First-principles data

VZnGa (#194), external pressure of 6 GPa
functional: hybrid DFT (HSE06)
net spin moment: 0.72 Bohr magnetons per atom

La2Fe17 (#166), under biaxial strain of +2% in the (0001) plane, other dimensions fixed
functional: hybrid DFT (HSE06)
net spin moment: 2.41 Bohr magnetons per atom

Co2Pt2Cu3 (#107)
functional: hybrid DFT (HSE06)
net spin moment: 0.69 Bohr magnetons per atom

FeCo3Pt (#11), +1.5% isotropic strain within the (001) plane
functional: DFT (r2SCAN)
net spin moment: 1.75 Bohr magnetons per atom

Cr2FeGaN (P4/mmm), -1.2% biaxial strain in the (001) plane
functional: DFT-PBEsol
net spin moment: 0.28 Bohr magnetons per atom

VInO3 (#194)
functional: hybrid DFT (HSE06)
net spin moment: 0.40 Bohr magnetons per atom

SmPt2Zn2 (#123)
functional: PBEsol+SOC
net spin moment: 1.14 Bohr magnetons per atom

Cu3P2O8 (#2)
functional: DFT-PBEsol
remark: not the ground state; doubtful: two programs disagree under PBEsol
net spin moment: 0.21 Bohr magnetons per atom

NaCrSe2 (#164), external pressure of 4.5 GPa
functional: DFT (LDA)
net spin moment: 0.75 Bohr magnetons per atom
experiment: NaCrSe2 (R-3m) at ambient pressure: saturation moment per atom 0.75 μB (single crystal, in a saturating field, 2 K, SQUID magnetometry)

Rh4CoSi2 (#166), FM configuration
functional: hybrid DFT (HSE06)
net spin moment: 0.37 Bohr magnetons per atom

Fe2PtNi3 (P4/mmm)
functional: AM05
net spin moment: 1.22 Bohr magnetons per atom

MnCo2Ni8 (#12)
functional: MS-PBEl
net spin moment: 1.15 Bohr magnetons per atom

V4Cu5O12 (C2/c)
functional: DFT-PBEsol
net spin moment: 0.04 Bohr magnetons per atom

Mn2Rh3Ge (P-3m1)
functional: hybrid DFT (HSE06)
net spin moment: 1.58 Bohr magnetons per atom

Hf2Fe7 (#12)
functional: N12
net spin moment: 1.49 Bohr magnetons per atom

Hf2MoSnTe6S2 (P2/m)
functional: TM
net spin moment: 0.18 Bohr magnetons per atom

Ni3Co3Ga2 (#47), +3.6% isotropic strain within the (001) plane
functional: DFT-PBEsol
net spin moment: 0.61 Bohr magnetons per atom

TmMn2Ge2 (#139), +3% isotropic strain within the (110) plane
functional: HSE03
net spin moment: 1.92 Bohr magnetons per atom

Ti5Mn3 (#123), cell parameters taken from Zr5Mn3
functional: DFT-PBEsol
remark: doubtful
net spin moment: 0.16 Bohr magnetons per atom

CoNi (#51), external pressure of 10 GPa
functional: DFT (LDA)
net spin moment: 1.12 Bohr magnetons per atom
experiment: Co0.5Ni0.5 (alloy, fcc, Fm-3m) at ambient pressure: saturation moment per atom 1.173 μB (298 K)

Rb2CrCl2Br2 (#139), cell parameters taken from Rb2MgCl2Br2
functional: DFT (r2SCAN)
net spin moment: 0.57 Bohr magnetons per atom

MoTlOCl4 (#5), +2% [001] uniaxial strain
functional: r²SCAN+rVV10
net spin moment: 0.14 Bohr magnetons per atom

CuMn2InS4 (#121), cell parameters taken from CuMn2InSe4
functional: DFT-PBEsol
net spin moment: 0.00 Bohr magnetons per atom

Ba3Fe2GeO9 (P-3m1), on the lattice of Ba3Fe2SnO9
functional: DFT-PBEsol
net spin moment: 0.53 Bohr magnetons per atom

Ir5CoAl4 (#123), -1% isotropic strain within the (001) plane
functional: DFT-PBEsol
net spin moment: 0.28 Bohr magnetons per atom

Li2NiPbO4 (#10)
functional: DFT-PBEsol
net spin moment: 0.25 Bohr magnetons per atom

Fe2MnB2 (#127)
functional: DFT-PBEsol
net spin moment: 0.93 Bohr magnetons per atom

MgMnW2O8 (P2), spins 120° spiral
functional: hybrid DFT (HSE06)
net spin moment: 0.00 Bohr magnetons per atom

full-Heusler ZrCo2Ga (#225), -2% isotropic strain within the (001) plane
functional: rMS-RPBEl
net spin moment: 0.25 Bohr magnetons per atom

PuPd2Si2 (I4/mmm)
functional: hybrid DFT (HSE06)
net spin moment: 0.00 Bohr magnetons per atom

VOF2 (#44), AFM ↑↓↑↓
functional: HSE06+D3(BJ)
net spin moment: 0.00 Bohr magnetons per atom

WMn2AlB4 (Pmmm), on the lattice of CrMn2AlB4
functional: DFT-PBEsol
net spin moment: 0.18 Bohr magnetons per atom